Computed values

Q: What does DFT (PBE) give for Sc5AlN6 (space group C2/m) (-2% biaxial strain in the (001) plane)?
A: The distance from scandium to the furthest atom in its first coordination sphere is 2.308 Å and the relative change in the (001) interplanar spacing is 1.109 %.

Task: estimate the AM05+U result for CuGaSSe (space group No. 9).
Answer: hole eff. mass (directional harmonic avg.) 0.303 mₑ

Task: estimate the SevenNet-l3i5 (machine-learned potential) result for W2CuAl5 (space group No. 123) (+1.6% uniaxial strain along [100], other dimensions held).
Answer: strain energy 2.068 meV/atom and uniaxial stress (+ tensile, − compressive) 2.775 GPa

Q: What does PET-OMAD-S (machine-learned potential) give for ZrTeO4F2 (space group Pmmm)?
A: The frequency of the lowest Γ-point optical mode (negative values denote imaginary frequencies) is -134.6 1/cm.

Task: estimate the HSE06@PBE result for a sheet of InCl.
Answer: electron affinity χ 2.25 eV

Task: estimate the SevenNet-0 (machine-learned potential) result for ordered Sn0.3Ge0.3Si0.4 (space group No. 44) (+1.5% uniaxial strain along [010], other dimensions held).
Answer: strain energy 1.461 meV/atom and uniaxial stress (+ tensile, − compressive) 1.205 GPa

Task: estimate the SevenNet-l3i5 (machine-learned potential) result for a sheet of BiVBr6 (+1% uniaxial strain along a shortest lattice vector).
Answer: strain energy 0.166 meV/atom and 2D uniaxial stress σ (positive in tension) 0.100 N/m

Task: estimate the DFT (PBEsol) result for Fe2PtNi (space group No. 47) (+3% biaxial strain in the (001) plane, other dimensions held).
Answer: density of states within about 0.2 eV of the Fermi energy 0.687 states/eV per atom, average vF 3.899 10⁵ m/s, spin polarization near EF -50.35 %, maximum atom-resolved spin moment 2.786 Bohr magnetons, strain energy 32.73 meV/atom and avg. in-plane stress (+ = tension) 13.48 GPa

Experimentally, unstrained NbP (tetragonal, I41md) has a density of 6.5 g/cm³ (298 K).
Q: What does DFT (PBEsol) give for NbP (space group No. 187) (+1% biaxial strain in the (0001) plane)?
A: The unit-cell edge length a is 3.324 Å, the c-axis lattice parameter is 3.296 Å, the calculated density is 6.524 g/cm3, the average nearest-neighbor distance ⟨dNN⟩ is 2.529 Å, the minimum distance from P to its nearest neighbors is 2.529 Å and the distance from phosphorus to the furthest atom in its first coordination sphere is 2.529 Å.

In experiments on TiO2 (I41/amd), the formation enthalpy is -223 kcal/mol (anatase).
Task: estimate the DFT (PBEsol) result for anatase TiO2 (space group No. 141).
Answer: E_f -3.11 eV atom⁻¹

Task: estimate the PET-OMAD-S+D3(BJ) (machine-learned potential) result for Ga2AlAs2Sb (space group Cm) (-2.25% uniaxial strain along [001]).
Answer: strain energy 2.226 meV/atom and uniaxial stress (+ tensile, − compressive) -1.293 GPa

Task: estimate the DFT (PBE) result for NaSbP2 (space group No. 227).
Answer: E_f 0.81 eV atom⁻¹

Task: estimate the DFT (PBE) result for a 2D slab of SnSO4 (-0.5% biaxial strain in its plane).
Answer: IP 8.01 eV

As measured, SiO2 (P42/mnm) at ambient pressure has an optical gap of 8.75 eV (single crystal, 290 K, optical absorption threshold).
Q: What does HSE06+D4 give for alpha-cristobalite SiO2 (space group No. 92) (at 6 GPa)?
A: The computed lowest direct band-gap energy E_dir is 7.795 eV.

Task: estimate the MACE-MPA-0+D3(BJ) (machine-learned potential) result for BaCaTi2O6 (space group No. 44) (-1% biaxial strain in the (001) plane).
Answer: strain energy 2.792 meV/atom and avg. in-plane stress (+ = tension) -3.718 GPa

Task: estimate the PET-MAD-S 1.6 (machine-learned potential) result for AuSn2 (space group No. 61) (-1.5% biaxial strain in the (001) plane).
Answer: strain energy 1.276 meV/atom and avg. in-plane stress (+ = tension) -0.400 GPa